Simulation summary

crystal	symmetry	measured	theory	remark	result
cubic antiperovskite AlLa3N	-	-	PBEsol	-	electron-phonon resistivity at room temperature along the direction of highest conductivity 32.26 uOhm cm; resistivity anisotropy ρ_max/ρ_min 1.00; phonon-limited electrical resistivity at 77 K from the Ziman formula 5.76 uOhm cm; temperature coefficient of the phonon-limited resistivity at room temperature 0.36 % per K; Drude transport lifetime τ_tr at room temperature 10.6 fs; DFT-PBEsol intraband plasma frequency 3.78 eV
B3PS2	R3m, #160	-	a calculation of effective masses (r2SCAN on HSE06's structure, without spin-orbit coupling)	or more	effective electron mass m_n* in the direction of largest mass 50 m₀
LaTiN2	R-3m	-	r2SCAN+rVV10	-	enthalpy of formation -1.6 eV atom⁻¹
Al3Ga2	P4/mmm, #123	-	r²SCAN	-	density 4.32 g cm⁻³; E_compound − E_competing phases 40 meV per atom; Fermi-level density of states 0.35 per eV per atom
NbTaO5	P-1, #2	-	r2SCAN+D4	-	enthalpy of formation -3.0 eV atom⁻¹
CrAgGeS4	P2/m, #10	-	r²SCAN	-	magnetic moment 0.0 μ_B/atom
RhScPr2O6	P21/c, #14	-	r²SCAN	-	high-frequency relative permittivity 5.45; min. optical phonon freq. 86 1/cm; highest Γ-point phonon frequency including LO–TO splitting 682 1/cm; refractive index for light polarised along the slowest principal axis 2.36; max. principal BEC of Sc 4.80 e
Ba2(NO3)(OH)3	P-62m	volume 13.09 Å³/atom (150 K, diffraction)	r2SCAN+rVV10	-	volume per atom 13 Å^3/atom
MgCd	Pm-3m	-	r2SCAN+rVV10	-	magnetic moment 0.0 μ_B/atom
InNa3SiO5	Pna21, #33	-	r²SCAN	-	computed minimum direct energy gap 2.56 eV
SrAg2	Imma	-	PBEsol	-	logarithmic average phonon frequency ω_log 9.1 meV; twice the first moment of the Eliashberg function α²F(ω) 21 meV²
Pd2LaSi2	I4/mmm, #139	-	r²SCAN	-	density 7.41 g cm⁻³; E_compound − E_competing phases -44 meV per atom; cohesive energy (E_coh) 5.25 eV atom⁻¹; Fermi-level density of states 0.46 per eV per atom
manganese(IV) fluoride	Pna21, #33	-	r2SCAN+U	-	magnetic moment 0.0 μ_B/atom
Mg3Na4Te	P321, #150	-	r²SCAN	-	enthalpy of formation -0.2 eV atom⁻¹
Bi2Rb2O5	P4/mmm, #123	-	r2SCAN, for the best-conducting or the mean polarisation	-	photon energy for an interband contribution of 1 to the imaginary permittivity (light polarized along the best-conducting direction or polarization-averaged) 1.45 eV; lowest plasmon energy for the most conductive or the average polarisation 2.20 eV
Sr2ZnAs2	Pmmn	-	r²SCAN	-	electron effective mass m* 0.25 m₀